Computed values

Formula & Space group & Case & Method & Remark & Volume [Å^3/atom] & measured \\
\hline
Cd2Ga2Sn3 & P-1 & - & PET-OMAD-S (machine-learned potential) & - & 23.7 & - \\
zinc blende BeS & - & (001) biaxial strain, ε = +2% & vdW-DF3-opt2 & - & 14.7 & - \\
hexagonal Sc$_{3}$As$_{2}$Bi & P6$_{3}$/mmc, No. 194 & - & r2SCAN & - & 22.6 & - \\
rhombohedral MnTiCl$_{6}$ & R-3, No. 148 & - & HSE06 & - & 23.2 & - \\
CsCl-type TlBr & Pm-3m, No. 221 & - & PET-MAD-S 1.6 (machine-learned potential) & - & 32.2 & volume = 31.52 Å³/atom (diffraction) \\
stannite Cu$_{2}$HgSiTe$_{4}$ & I-42m, No. 121 & uniaxial strain ∥ [100]: +1% & PET-MAD-S 1.6 (machine-learned potential) & - & 28.2 & - \\
tetragonal CrGa$_{3}$ & I4/mmm, No. 139 & - & PBEsol & not the ground state & 14.3 & - \\
Chevrel-phase Mo$_{3}$Te$_{4}$ & - & uniaxial strain ∥ [0001]: +2% & HSE06 & - & 25.9 & unstrained Mo3Te4 (R-3): volume = 24.94 Å³/atom (293 K, diffraction) \\
monoclinic CoNiCu$_{4}$Al$_{4}$ & Cm, No. 8 & at 4.5 GPa & r2SCAN & - & 12.6 & - \\
MgZnGa2Al2O8 & Imm2 & -1% biaxial strain in the (001) plane & HSE06 & - & 9.8 & - \\
rhombohedral Be$_{3}$Zn$_{4}$S$_{5}$Se$_{2}$ & R3m, No. 160 & - & PBEsol & - & 17.9 & - \\
triclinic Ag$_{2}$ZnBr$_{2}$I$_{2}$ & P1, No. 1 & - & r2SCAN+SOC & - & 32.9 & - \\
tetragonal CrIr$_{2}$ & I4/mmm, No. 139 & - & PBEsol & - & 13.2 & - \\
hexagonal Ti$_{2}$RuC & P6$_{3}$/mmc, No. 194 & - & r2SCAN & - & 12.6 & - \\
trigonal Pb$_{5}$Se$_{4}$Te & P-3m1, No. 164 & - & PET-OMat-S (machine-learned potential) & - & 38.2 & - \\
hexagonal LiO & P6$_{3}$/mmc, No. 194 & (10-10) biaxial strain, ε = -3% & ωB97X & - & 7.8 & unstrained LiO (P63/mmc): volume = 8.47 Å³/atom (diffraction) \\
orthorhombic SnIn$_{2}$GeP$_{4}$ & Fmm2, No. 42 & (001) biaxial strain, ε = +1.5% & PBEsol & - & 23.5 & - \\
monoclinic C$_{2}$H$_{12}$F$_{6}$N$_{6}$Ti & C2/m, No. 12 & (001) biaxial strain, ε = +2.4% & r2SCAN+D3(BJ) & - & 9.6 & - \\
tetragonal WPt$_{5}$ & P4/mmm, No. 123 & at 20 GPa & PBEsol & - & 14.2 & - \\
orthorhombic K$_{2}$SiAs$_{2}$ & Ibam, No. 72 & - & PET-MAD-S 1.6 (machine-learned potential) & - & 29.7 & - \\
tetragonal Zr$_{4}$MoC$_{4}$ & I4/m, No. 87 & - & PET-OMat-S (machine-learned potential) & - & 13.7 & - \\
monoclinic PdAu$_{2}$ & C2/m, No. 12 & uniaxial strain ∥ [010]: -2.4% & r2SCAN & - & 16.6 & - \\
monoclinic Mg$_{2}$ZrTiN$_{4}$ & P2/m, No. 10 & - & r2SCAN & - & 10.6 & - \\
W3S2Se2Te2 & P3m1 & -3% biaxial strain in the (0001) plane & MACE-MPA-0+D3(BJ) (machine-learned potential) & - & 20.4 & - \\
orthorhombic TaCo$_{6}$Si$_{5}$ & Cmmm, No. 65 & at 6 GPa & HSE06 & - & 10.7 & - \\
VSn4Se10 & P-3m1 & - & rVV10 & - & 25.9 & - \\
monoclinic HfTi$_{3}$Se$_{8}$ & C2/m, No. 12 & - & GFN1-xTB (tight binding) & doubtful: it relaxed to a cell whose proportions differ from the given one's by over 8% & 20.4 & - \\
rhombohedral In$_{2}$Ga$_{2}$NSb$_{3}$ & R-3m, No. 166 & - & LDA & - & 21.0 & - \\
Zn5HgSe6 & P1 & - & PBEsol & - & 21.0 & - \\
C26H16O2 & P21/c & +1% biaxial strain in the (010) plane & rVV10 & - & 9.7 & unstrained C26H16O2 (P21/c): volume = 10.26 Å³/atom (296 K, diffraction) \\
monoclinic Ni$_{2}$AuAgPb$_{4}$ & P2/m, No. 10 & - & r2SCAN & - & 21.8 & - \\
monoclinic VNO$_{2}$F$_{6}$ & C2/m, No. 12 & - & rev-vdW-DF2 & - & 12.7 & - \\